We ran v2-sregTM on IrNiTa2P2 (Pmn21, No. 31) (2/2 SL) and found that its density of states within about 0.4 eV of the Fermi energy is 0.528 states/eV per atom.
Experiment gives Co0.5Ni0.5 (alloy, Fm-3m) a saturation moment per atom of 1.14 μB. We ran TM on L10 NiCo (P4/mmm, No. 123) (1/1 SL) and found that its magnetization M is 1.21 μB per atom.
We ran DFT-LDA on Ir3Co3Ti2 (R-3m, No. 166) (1/1 SL) and found that its density of states within about 0.4 eV of the Fermi energy is 1.097 states/eV per atom.
Measurements on Mg3Pt (P63cm) find a formation enthalpy of -215.6 kJ/mol (powder, 298 K, solution calorimetry). When Mg3Pt (Pm-3m, No. 221) is calculated with r2SCAN meta-GGA, the ΔEf is -0.51 eV/atom.
We ran r2SCAN meta-GGA on BiIn8Sb (P-3m1, No. 164) (1/1 SL) (remark: doubtful: differences from other cells or methods may come from unequal k-meshes, smearings or other settings) and found that its density of states within about 0.4 eV of the Fermi energy is 0.463 states/eV per atom.
When Ti10VCr (P-62m) (1 + 1 superlattice) is calculated with revTPSS (remark: doubtful: it includes the strain energy of another functional's geometry), the ΔEf is 0.12 eV/atom.
When SnSi4C (Cm, No. 8) is calculated with DFT-LDA (remark: doubtful: it includes the strain energy of another functional's geometry), the ΔEf is 0.29 eV/atom.
When ZrSiO4 (I41/amd, No. 141) is calculated with HSE06 hybrid DFT, the reciprocal of the direction-averaged inverse hole effective mass is 2.317 mₑ.
When InKO2 (P63/mmc, No. 194) is calculated with mBJ, the median of the optical transition energies is 10.85 eV.
We ran HSE06 hybrid DFT on AuCoCaSiGe (Imm2, No. 44) (1/1 SL) (remark: doubtful) and found that its volume per atom is 18.3 A^3/atom.
We ran DFT-LDA on Cr3Si-type NiV3 and found that its density of states within about 0.4 eV of the Fermi energy is 1.345 states/eV per atom.
When ZrHfB4 (P6/mmm, No. 191) (2/2 SL) is calculated with r2SCAN meta-GGA, the density ρ is 8.592 g/cm3, the average nearest-neighbor distance ⟨dNN⟩ is 2.056 angstrom, the a is 3.151 angstrom, the c is 14.07 angstrom, the average nearest-neighbor distance around Hf (CN = 12) is 2.513 angstrom and the average nearest-neighbor distance around Zr (CN = 12) is 2.548 angstrom.
We ran DFT (PBEsol) on GaFeMnMo (F-43m, No. 216) and found that its ΔEf is -0.14 eV/atom.
We ran MACE-MPA-0 (machine-learned potential) on AgTi4 (I4/mmm, No. 139) and found that its volume per atom is 17.4 A^3/atom.
When TiPtSi2 (Cmcm) is calculated with MS-PBEl (remark: doubtful: it includes the strain energy of another functional's geometry), the ΔEf is -0.62 eV/atom.
When Cd2RbCsSb2 (P4mm, No. 99) is calculated with r2SCAN meta-GGA, the ΔEf is -0.52 eV/atom.
We ran PET-OMat-S (machine-learned potential) on GaAlCu2Co2Ru2 (P4mm, No. 99) (1/1 SL) and found that its volume per atom is 12.5 A^3/atom.
When BiCs2SbTe4 (Pm, No. 6) (1/1 SL) is calculated with DD-RSH-CAM, the computed bandgap is 1.16 eV.
We ran DFT-LDA on AlCoRhMn (F-43m, No. 216) and found that its magnetization M is 1.00 μB per atom.
When Pt2TiZrSi4 (C2/m, No. 12) (2/2 SL) is calculated with SevenNet-0 (machine-learned potential) (remark: doubtful: it relaxed to a cell whose proportions differ from the given one's by over 8%), the ΔEf is -0.73 eV/atom.
We ran PBEsol+SOC on FeTa4P (P4/mcc, No. 124) and found that its density of states within about 0.4 eV of the Fermi energy is 0.829 states/eV per atom.
We ran DFT (PBEsol) on Rh2VMn (P4/mmm, No. 123) (3/3 SL) (remark: not the ground state) and found that its near-EF spin polarization is 8.43 %.
We ran rMS-RPBEl on Cu2Pd3 (R-3m, No. 166) and found that its density of states within about 0.4 eV of the Fermi energy is 0.905 states/eV per atom.
We ran PET-OMat-S (machine-learned potential) on L21 Ru2VSi (remark: not the ground state) and found that its volume per atom is 13.1 A^3/atom.